Compound  Symmetry  System  Functional  Remark  Result  observed
Ga₂AlAsSb₂  Imm2  -  GGA-PBE  -  average volume per atom 27.8 Å³/atom  -
RuGe₂(111)  Fm3̄m  film thickness 16.9 Å  LDA  doubtful: it includes the strain energy of another functional's geometry  surface energy σ 0.92 J/m²  -
TiSiO₄  C2  -  r2SCANh  -  calculated max. energy gap near E_F 5.222 eV; calculated energy gap between occupied and unoccupied states 5.222 eV  -
Al₃Co  Pm3̄m  -  GGA-PBEsol  -  mean density of states in a window of roughly ±0.4 eV centred on E_F 0.400 states/eV per atom; G_Hill 67.79 GPa; Hill Young's modulus E_H 174.2 GPa; highest zone-center phonon frequency of the computed cell 408.6 cm^-1; directionally averaged bare plasma frequency 5.491 eV; directionally averaged resistivity–mean free path product 11.32 10⁻¹⁶ Ω m²  -
Ta₂Nb₃N₅  P6̄m2  carbon on the nitrogen site (C_N) (next to 3 Nb and 3 Ta), doped with 6.67% carbon  GGA-PBEsol  -  lattice parameter along the a axis 2.937 Å; lattice parameter c 14.30 Å; mean dopant-site bond length (CN = 6) 2.216 Å; volumetric strain based on volume per atom 0.291 %  -
Nb3TaAl8  Cm  -  GGA-PBEsol  -  formation energy from the elements -0.31 eV atom⁻¹  -
ZrRuN₂(112̄0)  R3̄m  film thickness 9.9 Å  MACE-MPA-0 (machine-learned potential)  -  surface energy σ 1.44 J/m²  -
TaWMo₁₀  I4/mmm  -  GGA-PBEsol  -  average volume per atom 15.5 Å³/atom  -
Pb  Fm-3m  -  LAK  doubtful  mean density of states in a window of roughly ±0.4 eV centred on E_F 0.524 states/eV per atom  -
cubic ZrOS  -  -  HSE06@PBE  -  calculated bandgap energy 3.77 eV  -
Mo₃Se₅Te  Cm  -  r2SCAN+D3(BJ)  doubtful  electron effective mass 0.63 m0  -
ferrite (Fe)  -  (001)-oriented surface, film thickness 4.2 Å  GGA-PBEsol  -  electron work function 3.45 eV  work function 4.67 eV ((001) face)
MoSTe  P3̄m1  iodine on the tellurium site (I_Te), (0001) biaxial strain ε_∥ = -0.8% (ordered-cell indexing), 12.5% I  PBE+D3(BJ)  doubtful  mean dopant-site bond length (CN = 3) 2.777 Å  -
trigonal Te  P3₁21  neutral vacancy (v_Te), simulation box of 27 atoms  PBE+D3(BJ)  -  mean outward relaxation of the nearest neighbours around the defect -0.215 Å; largest displacement of a host atom 0.225 Å  -
MgCd(110)  Pmma  film thickness 4.1 Å  GGA-PBE  -  mean density of states in a window of roughly ±0.2 eV centred on E_F 0.500 states/eV per atom  -
AlBN₂  Cm  carbon on the nitrogen site (C_N) (4-fold site), substitution level 1/16  rev-vdW-DF2  -  lattice parameter along the a axis 5.739 Å; b-axis length 2.702 Å; lattice parameter c 4.879 Å; mean distance between the dopant and the closest atom 1.543 Å; volumetric strain based on volume per atom 1.375 %  -
brookite TiO₂(010)  Pbca  film thickness 13.8 Å  GGA-PBEsol  -  ionisation energy 7.79 eV  TiO2 (phase not stated): ionisation energy 7.3 eV
GeS₂  -  neutral missing germanium atom (v_Ge) in a sheet, simulation box of 36 atoms  PBE+D3(BJ)  -  ionisation energy 5.84 eV  -
Hf₂S₃Se  Cm  isolated sheet, 1-layer slab  PBE+D3(BJ)  -  directionally averaged hole effective mass (harmonic mean) 0.219 m0  -
CaHCl(112̄0)  P6₃/mmc  film thickness 3.8 Å  PW91  doubtful: it includes the strain energy of another functional's geometry  surface energy σ 0.42 J/m²  -
wurtzite ZnS  P63mc  neutral Zn vacancy, under -0.5% of biaxial strain in the (0001) plane, 36-atom cell  HSE03  doubtful  net μ_spin per cell 2 μ_B  -
SiGeO4  C2221  -  GGA-PBEsol  -  lattice parameter along the a axis 7.076 Å; b-axis length 7.080 Å; lattice parameter c 7.014 Å; ρ 3.114 g/cc; mean NN distance 1.649 Å; avg. distance from Ge to its 4 NNs 1.742 Å  -
SnSiO4  Cmmm  under +2% of biaxial strain in the (001) plane ({001} on the underlying tetragonal axes)  GGA-PBEsol  -  lattice parameter along the a axis 6.400 Å; b-axis length 6.564 Å; lattice parameter c 2.920 Å  -
Sn₃Ge₃N₈  Pm  carbon on the nitrogen site (C_N) (site 1 of 8), doped with 6.25% carbon  GGA-PBEsol  -  net μ_spin per cell 1 μ_B; maximum local spin moment 0.356 μ_B  -